DFT results

Compound, Space group, Case, Functional, Remark, Result, experiment
PdPtTe4, "P2/m, #10", -, DFT (LDA), -, DOS within ~0.2 eV of E_F 0.461 states/eV per atom, -
ZnHgMgTe3, "P3m1, #156", -, HSE03, -, computed VBM–CBM gap 0.00 eV, -
NiPdSi2, "Pmm2, #25", -, DFT (PBEsol), -, DOS within ~0.4 eV of E_F 0.280 states/eV per atom, -
PdPt2CoSi4, "Pm, #6", "ε_biax = +2% in the (100) plane, all other strains zero", PET-OMat-S (machine-learned potential), -, strain energy 12.35 meV per atom; average of the two in-plane principal stresses (tension taken as positive) 6.541 GPa, -
YInN2, Cmmm, -, DFT (PBEsol), -, lowest q = 0 optical phonon frequency ν_opt (minus sign if imaginary) 103.8 cm⁻¹, -
Ta2Nb, "P-3m1, #164", -, PET-OMat-S (machine-learned potential), -, single-crystal elastic constant C44 33.91 GPa; Poisson's ratio (Hill) 0.420; polycrystalline P-wave velocity 3.995 km/s; transverse wave speed c_T in a polycrystalline solid 1.483 km/s; θ_D from elastic constants 190.2 K, -
Ca2NF (calcium nitride fluoride), "P-3m1, #164", -, DFT (PBEsol), -, formation energy per atom -2.03 eV/atom, -
NiNaCs2F6, "Fm-3m, #225", -, SevenNet-l3i5 (machine-learned potential), -, volume per atom 17.0 Å^3/atom, -
CdMgAsCl, "P3m1, #156", -, WC, doubtful: it includes the strain energy of another functional's geometry, formation energy per atom -0.54 eV/atom, -
MgCdO2, "P3m1, #156", -, PBE0@PBE, -, computed direct band gap 2.852 eV, -
PbTiO3 (lead(II) titanate), "P4mm, #99", -, PBE+SOC, -, computed VBM–CBM gap 1.58 eV, -
MoSnS4, "Cm, #8", -, r²SCAN+D3(BJ), -, DOS within ~0.2 eV of E_F 0.289 states/eV per atom, -
Zn6S2Se3Te, Cm, -, PET-OMat-S (machine-learned potential), -, B_0 56 GPa, -
NbMoAl10, R-3, -, DFT (PBE), -, DOS within ~0.4 eV of E_F 0.222 states/eV per atom, -
1T-niobium(IV) selenide, "P-3m1, #164", ε_biax = -1% in the (0001) plane, rev-vdW-DF2, -, DOS within ~0.2 eV of E_F 0.570 states/eV per atom; mean Fermi velocity ⟨v_F⟩ 4.931 10⁵ m/s; strain energy 1.806 meV per atom; average of the two in-plane principal stresses (tension taken as positive) -1.585 GPa, -
Ga2Te5 (digallium pentatelluride), "I4/m, #87", -, DFT (PBEsol), doubtful, ε(0) 25.3, -
TiO2 (titanium(IV) oxide), "Pbcn, #60", lattice parameters set to SnO2 values, DFT (PBEsol), -, average nearest-neighbor distance 1.882 Å; mean bond length between the Ti site and its 6 nearest neighbours 2.086 Å, -
In2AlP2As, P3m1, at 3 GPa, GFN1-xTB (tight binding), -, volume per atom 23.7 Å^3/atom, -
MoCoBa2O6, "P4/mmm, #123", -, DFT (PBEsol), -, volume per atom 12.9 Å^3/atom, MoCoBa2O6 (Fm-3m): volume 13.22 Å³/atom (diffraction)
In2GaAl3P2N4, P1, +3.6% biaxial strain in the (001) plane, PET-OMat-S+D3(BJ) (machine-learned potential), -, strain energy 27.13 meV per atom; average of the two in-plane principal stresses (tension taken as positive) 8.018 GPa, -
SnGeBi4Te8, -, 2D sheet, DFT (PBE), -, m_e* 0.10 mₑ, -
CrWSi4, "Cmmm, #65", ε_biax = -1.6% in the (001) plane, DFT (LDA), -, volume per atom 12.1 Å^3/atom, -
Mg4As2S, P-6m2, P-6m2 order with 50% unlike pairs, PW91, -, DOS within ~0.4 eV of E_F 0.230 states/eV per atom; relative energy taking the P-6m2 atomic ordering with 100% unlike-species pairs as zero 105.7 meV per atom, -
CdAs2O6 (cadmium metaarsenate), "P-31m, #162", ε_biax = -1.5% in the (0001) plane, DFT (LDA), -, strain energy 6.503 meV per atom; average of the two in-plane principal stresses (tension taken as positive) -6.362 GPa, -
Cr3VSi4, "R3, #146", "ε_biax = +2.4% in the (0001) plane, all other strains zero", PET-OMat-S (machine-learned potential), -, strain energy 17.35 meV per atom; average of the two in-plane principal stresses (tension taken as positive) 8.843 GPa, -
MnHgS2, "Cm, #8", -, PET-OMat-S (machine-learned potential), doubtful, G_VRH 15.63 GPa; isotropic Young's modulus in the Voigt–Reuss–Hill (VRH) scheme 42.70 GPa; highest Γ-point phonon frequency of the simulation cell 287.2 cm⁻¹; Poisson's ratio (Hill) 0.366; polycrystalline P-wave velocity 3.696 km/s; transverse wave speed c_T in a polycrystalline solid 1.697 km/s, -
AlIn5Sb6, "P-4m2, #115", under an applied pressure of 6 GPa, GLLB-SC, -, computed VBM–CBM gap 0.98 eV, -
CdLi2GeSe4, "I-42m, #121", -, SevenNet-l3i5+D3(BJ) (machine-learned potential), -, formation energy per atom -0.75 eV/atom, -
SnZrSr2O6, "P4/mmm, #123", -, DFT (PBE), -, theoretical density 5.622 g cm⁻³; average nearest-neighbor distance 2.236 Å; unit-cell parameter a 5.844 Å; unit-cell parameter c 4.162 Å; mean bond length between the Sr site and its 12 nearest neighbours 2.929 Å, -
Nb3TaAs2P2, "Cm, #8", ε_biax = +1% in the (001) plane, DFT (r2SCAN), -, unit-cell parameter a 12.22 Å; b-axis length 3.410 Å; unit-cell parameter c 6.766 Å; theoretical density 8.249 g cm⁻³; average nearest-neighbor distance 2.568 Å; shortest Ta nearest-neighbour distance 2.542 Å, -
Mo2Se3Te, "Imm2, #44", ε_biax = +1.5% in the (010) plane, r²SCAN+rVV10, -, harmonic mean of the directional hole effective masses 0.946 mₑ, -
PtSe2, -, "sheet, +1% uniaxial strain in its plane, at right angles to a shortest lattice vector, other dimensions held", DFT (PBEsol), -, electron affinity 4.40 eV, -